Calculated properties

- tetragonal Ni₃Si (I4̄): r²SCAN E_f -0.36 eV/atom; vs lab value: Ni3Si (Pm-3m): formation enthalpy = -149.1 kJ/mol (298 K)
- tetragonal LaOsRuSi₂ (I4̄m2): PBEsol E_f -0.80 eV/atom
- trigonal As₂Ga₄O₁₄Pb₃ (P321): HSE06 E_f -1.56 eV/atom
- rhombohedral MoS₄Ta₂Te₂ (R3̄m): r²SCAN+rVV10 E_f -0.89 eV/atom
- orthorhombic AlLa₃O₆ (Cmc2₁): r²SCAN+rVV10 E_f -3.67 eV/atom
- alpha-LiAlO2 (R-3m): r²SCAN E_f -2.97 eV/atom; vs lab value: LiAlO2 (phase not stated): formation enthalpy = -3.084 eV/atom
- MoSi2-type AlAu₂: r²SCAN E_f -0.31 eV/atom; vs lab value: AlAu2 (phase not stated): formation enthalpy = -25 kcal/mol (298 K)
- trigonal NdO₆Pa₂ (P3̄m1): r²SCAN E_f -3.93 eV/atom
- LiBiO2 (Ibam): r²SCAN+rVV10 E_f -1.64 eV/atom
- orthorhombic Hf₂N₂O (Ibca): r²SCAN E_f -2.46 eV/atom
- rhombohedral AlBe₂NaO₄ (R3̄m): r²SCAN E_f -2.83 eV/atom
- triclinic CaO₅Si₂ (P1̄): r²SCAN E_f -3.12 eV/atom; vs lab value: formation enthalpy = -2483 kJ/mol, or -3.217 eV per atom (by high-temperature oxide melt calorimetry)
- Mg11Zn4CrS16 (I4/mmm): r²SCAN E_f -1.36 eV/atom
- hexagonal B₃C₁₃K₂ (P6/mmm): r²SCAN E_f -0.11 eV/atom
- orthorhombic Be₄CdTe₅ (Imm2): r²SCAN+rVV10 E_f -0.44 eV/atom
- chalcopyrite P₂SnZn: r²SCAN E_f -0.28 eV/atom; vs lab value: formation enthalpy = -86.6 kJ/mol
- monoclinic Ag₃Co₃MnO₈ (P2/m): r²SCAN+U+rVV10 E_f -1.08 eV/atom
- tetragonal CLiN₂Rb (P4/nmm): r²SCAN+rVV10 E_f -0.68 eV/atom
- orthorhombic LiN₃Si₂ (Cmc2₁): HSE06 E_f -1.23 eV/atom
- orthorhombic CMn₂ (Pbcn): r²SCAN E_f -0.05 eV/atom
- triclinic HN₇₁W₄ (P1): HSE06+D3 E_f 0.66 eV/atom
- La2CuNbO6 (P21/c): r²SCAN E_f -2.98 eV/atom
- cubic Ni₃Sb₄Sm₃ (I4̄3d): r²SCAN E_f -0.89 eV/atom
- Nb2PSe2 (R3m): r²SCAN E_f -1.02 eV/atom